Computed values

Task: estimate the r2SCAN0 result for tetraberyllium boride (Be4B) [P4/nmm].
Answer: bulk modulus 142 GPa
When it is measured, the bulk modulus is 132 GPa (ceramic, contains BeO and BeB2 impurities, some porosity).

Q: What does BLYP give for CdSiP2 [I-42d]?
A: The bulk modulus is 64 GPa.
As measured, it has a bulk modulus of 97 GPa (chalcopyrite).

Q: What does revPBE, Reuss's bound, as under hydrostatic pressure give for CuMnO2 [C2/m]?
A: The bulk modulus is 68 GPa.
As measured, CuMnO2 (C2/m) has a bulk modulus of 116 GPa (monoclinic distorted delafossite, powder, synchrotron XRD in diamond anvil cell).

Task: estimate the BEEF-vdW result for thallium arsenic selenide (Tl3AsSe3) [R3m].
Answer: bulk modulus 11 GPa

Task: estimate the DFT-r2SCAN result for vanadium aluminum carbide MAX phase [P63/mmc].
Answer: bulk modulus 186 GPa
Experiment gives it a bulk modulus of 152 GPa (polycrystal, ultrasonic speeds of sound).

Q: What does r2SCAN+rVV10 give for PbBi2S4 [Pnma]?
A: The bulk modulus is 34 GPa.
In experiments on PbBi2S4 (Pnma), the bulk modulus is 51 GPa (galenobismutite, single crystal, third-order Birch-Murnaghan fit to 20.9 GPa, X-ray diffraction under pressure).

Q: What does HSEsol give for AlB2-type ScB2 [P6/mmm]?
A: The bulk modulus is 208 GPa.
Experimentally, it has a bulk modulus of 196 GPa (powder, high-pressure X-ray diffraction).

Task: estimate the r2SCAN+D3 result for manganese metasilicate (MnSiO3) [P21/c] (remark: D3 may have made this false).
Answer: bulk modulus 88 GPa
In the lab, it shows a bulk modulus of 102 GPa (clinopyroxene P21/c).

Q: What does B3LYP give for KTP-type rubidium titanyl phosphate?
A: The bulk modulus is 83 GPa.

Task: estimate the vdW-DF3-opt2, Reuss's bound, as under hydrostatic pressure result for BaV2O6·H2O [P212121].
Answer: bulk modulus 32 GPa

Task: estimate the revPBE+D3 result for cubic cadmium sulphide [F-43m].
Answer: bulk modulus 59 GPa
Experiment gives CdS (greenockite, P63mc) a bulk modulus of 60.7 GPa (single crystal, 298 K, adiabatic, constant electric field).

Task: estimate the vdW-DF-cx result for dhcp La [P63/mmc].
Answer: bulk modulus 28 GPa
As measured, it has a bulk modulus of 27.9 GPa (α, dhcp).

Task: estimate the PBEsol, Reuss's bound at 300 K, on the crystal relaxed again in that result for titanite-type CaSi2O5.
Answer: bulk modulus 158 GPa
As measured, it has a bulk modulus of 178.2 GPa (single crystal, single-crystal X-ray diffraction to 5.9 GPa).

Q: What does vdW-DF2 give for sillenite Bi12GeO20?
A: The bulk modulus is 49 GPa.
When it is measured, the bulk modulus is 63.3 GPa.

Q: What does DFT-r2SCAN give for lead germanate (Pb5Ge3O11) [P3]?
A: The bulk modulus is 38 GPa.
Experimentally, Pb5Ge3O11 (P3) has a bulk modulus of 39.44 GPa (trigonal, single crystal, 298 K, Hill average of single-crystal constants, adiabatic, resonance).

Task: estimate the PBEsol, Reuss's bound at 300 K, on the crystal relaxed again in that result for wurtzite cadmium selenide.
Answer: bulk modulus 51 GPa
In experiments on it, the bulk modulus is 55 GPa.

Q: What does RPA give for α-MoSi2 [I4/mmm] (on the r2SCAN structure)?
A: The bulk modulus is 211 GPa.
Measurements on it find a bulk modulus of 191.8 GPa (tetragonal, sample density 5.991 g/cm3, about 96% dense).

Task: estimate the PBE0 result for CaTiSiO5 [C2/c].
Answer: bulk modulus 136 GPa
When it is measured, the bulk modulus is 131.4 GPa (titanite structure, A2/a, isothermal, high-pressure phase, fit to data above 3.6 GPa, K' fixed at 4, high-pressure X-ray diffraction).

Task: estimate the optB88-vdW result for zinc-blende indium arsenide.
Answer: bulk modulus 50 GPa
When it is measured, the bulk modulus is 60 GPa (zincblende).

Q: What does DFT-r2SCAN give for Mn3Sn [P63/mmc]?
A: The bulk modulus is 69 GPa.
As measured, it has a bulk modulus of 64.5 GPa (hexagonal kagome, antiferromagnetic, single crystal, 300 K, resonant ultrasound spectroscopy).

Q: What does BLYP give for spinel manganese ferrite?
A: The bulk modulus is 144 GPa.
As measured, MnFe2O4 (Fd-3m) has a bulk modulus of 185 GPa (spinel).

Task: estimate the DFT-PBE result for inverse spinel nickel ferrite [Imma].
Answer: bulk modulus 173 GPa
Experiment gives NiFe2O4 (Fd-3m) a bulk modulus of 198.2 GPa.

Q: What does RPBE give for rutile tin dioxide?
A: The bulk modulus is 157 GPa.
Experiment gives SnO2 (P42/mnm) a bulk modulus of 218 GPa (rutile, K' fixed at 7).

Q: What does PBE+D3 give for mercury telluride (HgTe) [F-43m]?
A: The bulk modulus is 40 GPa.
Experimentally, it has a bulk modulus of 42.3 GPa (zincblende).